Sc₃CrO₆ [R3̄, no. 148]
functional: r2SCAN+U
incompressibility: 191 GPa

Ag₂CdGeTe₂S₂ [C2, no. 5]
functional: r²SCAN
Debye velocity vD: 1.83 km s⁻¹
fastest elastic wave speed in any crystal direction: 3.74 km s⁻¹
slowest speed of sound in any crystal direction: 1.27 km s⁻¹
polycrystalline specific acoustic impedance ρv_L: 19.3 MRayl
Cahill's glass limit of the phonon thermal conductivity at 300 K: 0.40 W m-1 K-1

Lu₆FeBi₂ [P6̄2m, no. 189]
functional: r2SCAN+rVV10
maximum local moment m_max: 2.39 Bohr magnetons
net magnetization: 0.05 T
abs(P(EF)): 59 %
energy gain of the FM state over the most stable alternative spin configuration: 8 meV per magnetic atom

Lu₂CdO₄ [Fd3̄m, no. 227]
functional: r²SCAN
magnetic moment per atom: 0.00 Bohr magnetons per atom

Y3Si5 [P-62c]
functional: r2SCAN, from the optical spectrum
ωp,intra: 3.10 eV

LiVF₄ [P2₁/c, no. 14]
functional: r²SCAN
atomic volume: 10.8 Å3/atom

MgBeSi₂As₄ [I4̄, no. 82]
functional: Boltzmann equation in r2SCAN
coherence fraction κC/(κP + κC) at 300 K from r2SCAN BTE calculations: 0.31 %
max-to-min anisotropy ratio of the phonon thermal conductivity at 300 K from r²SCAN BTE calculations: 1.00
lattice thermal conductivity along the least conductive direction at 300 K (BTE, r2SCAN): 30.54 W m-1 K-1
average relative linewidth ⟨Γ/ω⟩ at 300 K from the r2SCAN phonon Boltzmann equation: 0.41 %
average κL at 300 K (BTE, r2SCAN): 30.61 W m-1 K-1

CdIn₂GeAs₄ [I4̄2m, no. 121]
functional: HSE
theoretical bandgap: 0.47 eV

TaGe [Pnma, no. 62], (0 0 1)-oriented surface
functional: r²SCAN
vacuum work function: 4.26 eV

PbTi(BO₃)₂ [R3̄, no. 148]
functional: r²SCAN
theoretical bandgap: 2.82 eV

pyrite-type ZnO₂
functional: HSE
theoretical bandgap: 4.52 eV
measured: ZnO2 (Pa-3): band gap 4.5 eV (nanostructure, optical measurement)

Hf6CN2 [P-31m], (0001) surface
functional: r²SCAN
vacuum work function: 4.53 eV

Sb₃AsS₆ [Pmn2₁, no. 31], start: r²SCAN
functional: GW (G0W0@r2SCAN)
theoretical bandgap: 1.63 eV

ZrTi2O [Cc]
functional: r²SCAN
theoretical bandgap: 0.00 eV

Nb₂Rh₅ [Cmmm, no. 65]
functional: r²SCAN
D_calc: 11.33 g cm⁻³
E_compound − E_competing phases: 3 meV/atom
cohesive energy per atom: 6.29 eV per atom
DOS(EF): 0.57 per eV per atom

Sc₃Mg₂Zr [P4/mmm, no. 123]
functional: r2SCAN+rVV10
intermediate principal plasma energy normalized to the largest: 1
solar absorption efficiency of a flat surface: 39 %
visible light transmittance of a film 10 nm thick: 31 %
localised surface plasmon Q factor (−ε1/ε2) for 633 nm light: 0.35
spectral reflectance at 633 nm: 58 %
reflectance contrast between polarisations at 633 nm: 4 points